DFT results

| formula | symmetry | case | theory | remark | result | experiment |
|---|---|---|---|---|---|---|
| tetragonal NiRu2 | I4/mmm | - | r2SCAN | - | (ρλ)_ab 4.238 10⁻¹⁶ Ω m²; ρλ figure of merit for c-axis transport 8.026 10⁻¹⁶ Ω m² | - |
| RbK3Br4F4 | Amm2 | - | PBEsol | - | electron effective mass m* 1.00 m0 | - |
| orthorhombic AsBiO4 | Pbcn | - | HSE06 | - | calculated electronic band gap 4.3 eV | - |
| monoclinic As2AuCs4Cu | C2/m | - | HISS | - | calculated smallest direct gap 1.848 eV | - |
| orthorhombic AgGaSn | Fmmm | - | r2SCAN | - | calculated electronic band gap 0.0 eV | - |
| Ti2HfNi | P4/mmm | - | PBEsol | - | Debye temperature from elastic constants 350.6 K | - |
| CaMoN2 | P63/mmc | - | optPBE-vdW | doubtful: the gap is so narrow that the bands may be crossed or inverted | calculated smallest direct gap 1.001 eV | - |
| tetragonal CaIn2Te4 | I4/m | - | PBEsol | - | incompressibility 17 GPa | - |
| orthorhombic Al3N5Sc2 | Imm2 | - | r²SCAN+SOC | doubtful | m_h* (harmonic average over directions) 4.358 m0 | - |
| monoclinic GeMgN2 | Cm | - | r²SCAN0 | - | calculated smallest direct gap 3.807 eV | GeMgN2 (Pna21): band gap = 4.28 eV (film, optical transmittance) |
| tetragonal AlInNi2Pd2Ti2 | P-4m2 | on the lattice of Ti2Pd2Au2InAl | r2SCAN | - | calculated electronic band gap 0.0 eV | - |
| cubic NiSbZn | F-43m | - | rev-vdW-DF2 | - | formation energy per atom -0.2 eV per atom | - |
| orthorhombic AgAl2Co4Cu | Cmmm | - | EAM (force field) | without LO-TO splitting | ω_max(Γ) 325 cm^-1 | - |
| tetragonal CoY3Zn2 | P4/mmm | - | PBEsol | - | D(E) averaged from about 0.2 eV below to about 0.2 eV above E_F 0.794 states/eV per atom; degree of spin polarisation around E_F -11.26 %; Voigt–Reuss–Hill shear modulus 34.58 GPa; E_Hill 89.73 GPa; elastic stiffness coefficient c11 115.8 GPa; elastic stiffness coefficient c12 51.35 GPa | - |
| cubic AgCa2In | Fm-3m | - | r2SCAN | - | cell parameter a 7.539 Å; density 4.694 g/cm3; average nearest-neighbour interatomic distance 3.265 Å | - |
| monoclinic Br2CsFSn | P21/m | at 3 GPa | HSE03+SOC | - | atomic volume 28 Å3/atom | - |